ST12 Ge: calculated and measured properties

Bulk modulus. Calculations give 54.83 GPa with PET-OMAD-S (machine-learned potential), 57.14 GPa with AM05, 51.53 GPa with optB88-vdW, 67 GPa with AFQMC on the volume (with the RPA's size correction), 51.74 GPa with PW91, 64.11 GPa with MACE-MPA-0 (machine-learned potential), 63 GPa with r2SCAN, 56.33 GPa with PET-MAD-S 1.6 (machine-learned potential), 58.94 GPa with GFN1-xTB (tight binding), 39.57 GPa with SevenNet-0 (machine-learned potential), 33.26 GPa with Tersoff (force field), 65.28 GPa with LDA, 51.82 GPa with PBE and 60.21 GPa with PBEsol. Experiment gives 76 GPa (Ge-III, st12, pressure derivative fixed at 5, compression).

Lattice constant a. Calculations give 5.948 Å with r2SCAN, 5.933 Å with HSE06, 5.928 Å with PBEsol and 6.016 Å with PBE. Measurements give 5.93 Å (γ, tP12, metastable, decompressed from β-Ge) and 5.927 Å (simple tetragonal st12 (Ge-III), X-ray diffraction).

Lattice constant c. Calculations give 7.162 Å with PBE, 7.101 Å with r2SCAN, 7.071 Å with HSE06 and 6.995 Å with PBEsol. Experiment gives 6.98 Å (γ-Ge, tetragonal, decompressed from β-Ge) and 6.98 Å (ST12 tetragonal (Ge-III), powder XRD).

Volume. Calculations give 20.24 Å³/atom with PET-OMAD-S (machine-learned potential), 23.13 Å³/atom with GAM, 22.27 Å³/atom with RPBE, 21.95 Å³/atom with MACE-MPA-0 (machine-learned potential), 20.55 Å³/atom with r²SCAN+rVV10, 20.91 Å³/atom with r2SCAN, 19.98 Å³/atom with LDA, 21.6 Å³/atom with PBE, 20.76 Å³/atom with HSE06, 21.45 Å³/atom with SevenNet-0 (machine-learned potential), 22.38 Å³/atom with GFN1-xTB (tight binding), 20.51 Å³/atom with PBEsol, 20.67 Å³/atom with AM05 and 21.76 Å³/atom with PW91. In the lab it is 20.45 Å³/atom (diffraction).

Density. Calculations give 5.77 g/cm³ with r2SCAN, 5.99 g/cm³ with HSEsol, 5.881 g/cm³ with PBEsol, 5.583 g/cm³ with PBE and 5.81 g/cm³ with HSE06. Experiment gives 5880 kg/m³, or 5.88 g/cm³ (γ, tP12, metastable, decompressed from high pressure).